In the lab, Au (Fm-3m) shows a C44 of 41.5 GPa (fcc, single crystal, 298 K, adiabatic), a Poisson's ratio of 0.42 (fcc, as drawn), a longitudinal speed of sound of 3.24 km/s (approximate), a transverse speed of sound of 1.2 km/s (polycrystal, 295 K) and a Debye temperature of 165 K (compiled low-temperature limit). Calculations on face-centered cubic Au with DFT-r2SCAN yield an elastic stiffness coefficient c44 of 26.17 GPa, a polycrystalline Poisson's ratio ν (Hill average) of 0.443, a longitudinal sound speed in the polycrystalline material of 3.097 km/s, an aggregate shear-wave velocity V_S of 0.993 km/s and a Debye temperature (elastic) of 129.6 K.
Calculations on Mg2HgS2Se [P3m1, No. 156] with PET-OMat-S (machine-learned potential) yield an elastic stiffness coefficient c44 of 14.42 GPa.